Simulation summary

With PET-MAD-S 1.6 (machine-learned potential), we obtain for WNbCSn (P-3m1) an atomic volume of 15.2 Å^3/atom.

With r²SCAN, we obtain for Ag2GeS3 (Cmc21) a D_calc of 4.759 g/cc, a mean nearest-neighbour (NN) spacing of 2.311 angstrom, a lattice parameter a of 11.82 angstrom, a unit-cell parameter b of 7.038 angstrom, a unit cell dimension c of 6.449 angstrom and an average Ag-site bond length (4 nearest neighbors) of 2.557 angstrom. Measurements on it find a density of 4.828 g/cm³ (orthorhombic, calculated from lattice parameters, X-ray) and a = 11.791, b = 7.079, c = 6.344 Å (diffraction, on the paper's own axes).

Calculations on MgSc2GeO6 (P-3m1) (+1.6% biaxial strain in the (0001) plane) with r²SCAN (remark: doubtful: the gap is so narrow that the bands may be crossed or inverted) yield a theoretical electronic band gap of 0.02 eV.

With HSE, we obtain for InGaAlN3 (Cm) (+1.6% biaxial strain in the (010) plane, other dimensions held) a theoretical E_g (direct) of 2.178 eV.

Calculations on SrNi2B2N (I4/mmm) with GGA-PBEsol yield a density of states N(E) averaged over approximately E_F ± 0.2 eV of 0.521 states/eV per atom, an isotropic shear modulus μ (Hill approximation) of 68.04 GPa, an E_Hill of 179.1 GPa, a C11 of 227.9 GPa, a C12 of 138.6 GPa and a C13 of 134.6 GPa.

Calculations on Ar (Pm-3n) (at 3 GPa) with HSE06+D3 yield an atomic volume of 29.5 Å^3/atom.

With SevenNet-l3i5 (machine-learned potential), we obtain for Ti3WCN3 (P4/mmm) (remark: without LO-TO splitting) a highest optical phonon frequency at Γ of 549 cm⁻¹.

With LDA, we obtain for Cd2Mg3S3Se2 (R3m) an atomic volume of 24.1 Å^3/atom.

Calculations on PbTa2O6 (P4/mmm) with GGA-PBEsol yield a bulk elastic modulus of 216 GPa.

With r²SCAN, we obtain for Ba2Sr2In3GaAl4 (I4mm) a density of states N(E) averaged over approximately E_F ± 0.4 eV of 0.278 states/eV per atom, a highest Γ-point phonon frequency of the simulation cell of 251.4 cm⁻¹ and an energy of mixing ΔE_mix (reference states: BaSrGa2Al2 and BaSrIn2Al2, both in space group P4mm) of 7.501 meV per atom.

Calculations on ZnAl2SnN4 (Pm) with r²SCAN yield a harmonic average of the effective mass of holes over crystal directions of 0.605 m₀.

Calculations on Pb2Sn2CdTe5 (P3m1) with GGA-PBEsol yield a theoretical E_g (direct) of 0.638 eV.